[r2SCAN+SOC] Mo5Ta2V (I4/mmm): enthalpy of formation = -0.15 eV per atom
[LC-ωPBE] Cd2HgSTe4Zn2 (P1), ordered P1 structure with 67% unlike-atom pairs: calculated VBM–CBM gap = 5.94 eV
[r2SCAN] AlInO3 (R3c): static dielectric constant κ = 12.9
[PBEsol] AgCoLa2 (P2_1/m), uniaxially strained by -0.75% along [010]: N(E) within ~0.2 eV of EF = 0.759 states/eV per atom
[DD-PBE0+SOC] Bi2C15O15W3 (P-1), pressurized to 1 GPa: calculated direct gap Eg,dir = 2.846 eV
[PBEsol] InMn4Zr (F-43m), noncoplanar tetrahedral spin state: atomic volume = 13.5 Å³/atom
[r2SCAN+SOC] B4VW (Pmmm), uniaxial ε_[100] = +2%, ε⊥ = 0: N(E) within ~0.2 eV of EF = 0.425 states/eV per atom, total energy per atom referenced to zero strain = 6.436 meV/atom, uniaxial stress σ (positive in tension) = 12.14 GPa
[HSE06] AsCsCu (C2/m): calculated VBM–CBM gap = 0.00 eV
[MACE-MPA-0 (machine-learned potential)] delafossite CoO2Pd, uniaxially strained by -1% along [0001]: atomic volume = 11.0 Å³/atom
[PET-OMat-S (machine-learned potential)] Ca3Ni2Sr2 (C2/m): B0 = 24 GPa
[PBEsol] Cu5Pt4Rh (C2/m): N(E) within ~0.2 eV of EF = 0.861 states/eV per atom
[HSE06] Hg5Al2 (I4/mmm), at 2.5 GPa: calculated VBM–CBM gap = 0.00 eV
[HSE06] CaMgPd2Si2 (P-3m1): calculated VBM–CBM gap = 0.00 eV
[HSE06] In2Te (Fmm2), [100]–[010] shear strain: +5.4%: calculated VBM–CBM gap = 0.00 eV
[r2SCAN] C3Nb4TaTi (Cm): atomic volume = 13.8 Å³/atom
[PET-MAD-S 1.6 (machine-learned potential)] Sn7Si5 (Pm): θD^el = 269.0 K
[rev-vdW-DF2] Au2H8Sn (P-1), uniaxial ε_[100] = +1.6%, ε⊥ = 0: total energy per atom referenced to zero strain = 0.172 meV/atom, uniaxial stress σ (positive in tension) = 0.655 GPa
[N12-SX] CuPS3 (P42/mnm), at 2 GPa: calculated VBM–CBM gap = 2.33 eV; vs measured: CuPS3 (P42/mnm) at ambient pressure: band gap = 2.2 eV (298 K, UV-vis diffuse reflectance)
[r2SCAN] Pd2Si2U (I4/mmm): N(E) within ~0.4 eV of EF = 0.916 states/eV per atom, largest local spin magnetic moment μ_spin = 2.436 Bohr magnetons; vs measured: ordered moment = 1.96 μB (powder, for U, 4.2 K, neutron diffraction)
[SevenNet-l3i5 (machine-learned potential)] CaGeSeO6 (P312): enthalpy of formation = -1.59 eV per atom
[r2SCAN] NbP6O12 (R-3): density = 2.693 g/cm3, average distance from each atom to its closest neighbor = 1.632 Å, a-axis lattice constant = 10.40 Å, lattice parameter c = 9.302 Å, mean bond length between the P site and its 7 nearest neighbours = 2.455 Å
[HSE06] Mn4P3 (C2/m), at 12 GPa: N(E) within ~0.4 eV of EF = 0.306 states/eV per atom, spin polarization around the Fermi energy = -21.93 %, largest local spin magnetic moment μ_spin = 3.309 Bohr magnetons
[HSE06] SeSn2Te, freestanding sheet: ionization energy = 4.16 eV
[PBEsol] C3HgMg2N6 (C2/m) (remark: doubtful): hole effective mass (harmonic mean over directions) = 0.886 m_0
[PBEsol+DMFT] F6MgMo (P-31c): calculated VBM–CBM gap = 1.10 eV
[PBEsol+DMFT] Ge2MnNiSr (C2): maximum long-time d-shell magnetic moment in the paramagnetic phase = 3.462 Bohr magnetons, maximum equal-time d-shell moment = 3.626 Bohr magnetons
[HSE06+D3] fcc Rn: B0 = 2 GPa
[PBEsol] PuAl3 (R-3m) (remark: not the ground state): atomic volume = 18.7 Å³/atom
[PET-MAD-S 1.6 (machine-learned potential)] Ga3V2 (P-1) (remark: without LO-TO splitting): highest-frequency Γ mode without LO–TO splitting = 281 cm⁻¹
[HSE06] Al2AsB2N3 (P3m1) (remark: doubtful: it includes the strain energy of another functional's geometry): enthalpy of formation = -0.31 eV per atom
[HSE06] Ag2LaY3 (P4/mmm): B0 = 46 GPa
[LDA] C4Cr2NbTa (P2/m): N(E) within ~0.4 eV of EF = 0.669 states/eV per atom, spin polarization around the Fermi energy = 33.67 %, largest local spin magnetic moment μ_spin = 1.543 Bohr magnetons